Calculated properties

C8H5ClN4 (P-1, #2) by HSE06+D3(BJ) => volume 11.3 Å³ per atom [experiment: volume = 11.48 Å³/atom (187 K, diffraction)]
WAu3 (Pmmn, #59), -0.75% strain applied along the [010] axis by PBEsol => volume 16.5 Å³ per atom
AgTlMnTe2 (F222, #22), at a pressure of 0.5 GPa by PBEsol => volume 26.3 Å³ per atom
Cd3WN4 (I-42m, #121) by MACE-MPA-0 (machine-learned potential) => volume 15.8 Å³ per atom
ordered Ga0.8Al0.2P0.4As0.6 (Imm2, #44), (010) biaxial strain, ε = -2.4% by r2SCAN => volume 21.0 Å³ per atom
C5H8Se3 (C2/c, #15) by SevenNet-l3i5+D3(BJ) (machine-learned potential) => volume 12.9 Å³ per atom
SnS2 (P21/c, #14) by r2SCAN+D3(BJ) => volume 27.5 Å³ per atom
Ti6W5Al (Immm, #71), -3% strain applied along the [100] axis by PBEsol => volume 15.5 Å³ per atom
C12H16Cl2CuN4O2 (P-1, #2) by rVV10 => volume 9.8 Å³ per atom [experiment: volume = 10.06 Å³/atom (123 K, diffraction)]
CdAlSbS (R3m) by r2SCAN => volume 27.4 Å³ per atom
RaSrSTe (P2/m, #10), Pm ordered phase, 67% dissimilar pairs by PET-MAD-S 1.6 (machine-learned potential) => volume 36.9 Å³ per atom
In4NPSb2 (R3m, #160), (0001) biaxial strain, ε = +3% by PBEsol => volume 28.1 Å³ per atom
Ti2ZnN (P63/mmc), -1% biaxial strain in the (0001) plane by PBEsol => volume 12.6 Å³ per atom
ZnSc2Se4 (R3m, #160) by rev-vdW-DF2 => volume 25.4 Å³ per atom
Pt2Co5Cu (Cmmm, #65) by PET-OMat-S (machine-learned potential) => volume 12.3 Å³ per atom
Fe5S6 (P-31c, #163) by r2SCAN => volume 13.1 Å³ per atom